First-principles data

formula & symmetry & case & experimental value & functional & result \\
\hline
intermetallic Mn$_{3}$Ir$_{5}$ & #65 & - & - & r2SCAN & maximum atomic magnetic moment μ$_{max}$ 3.51 Bohr magnetons; saturation magnetisation μ_0M_s 0.22 T; absolute DOS spin polarization at E$_{F}$ 49 %; ferromagnetic stabilization energy relative to the lowest competing magnetic order -200 meV per magnetic atom \\
rutile GeO$_{2}$ & - & temperature: 300 & GeO2 (P42/mnm): thermal conductivity = 52.9 W/(m K) (film, 1100 nm, along c, 300 K, time-domain thermoreflectance) & PBEsol & κ$_{L}$ in the highest-conductivity direction (BTE, PBEsol, 300 K) 55.30 W m-1 K-1; average κ$_{L}$ at 300 K without isotope scattering (PBEsol, phonon BTE) 43.37 W m-1 K-1; PBEsol-BTE ratio of four-phonon to total scattering for heat-transporting modes at T = 300 K 3.2 %; phonon mean free path at 50% cumulative lattice thermal conductivity at 300 K (BTE, PBEsol) 55.8 nm; PBEsol lattice thermal conductivity κ$_{a}$ at T = 300 K from the Peierls–Boltzmann equation 34.06 W m-1 K-1; lattice thermal conductivity along the b axis at 300 K from the Boltzmann transport equation with PBEsol 34.06 W m-1 K-1 \\
GeMgN$_{2}$ & #122 & - & - & r2SCAN+rVV10 & formation enthalpy -0.76 eV per atom \\
sodium vanadium oxide (NaV$_{3}$O$_{7}$) & #31 & - & - & r2SCAN+U & total magnetic moment per atom 0.00 Bohr magnetons per atom \\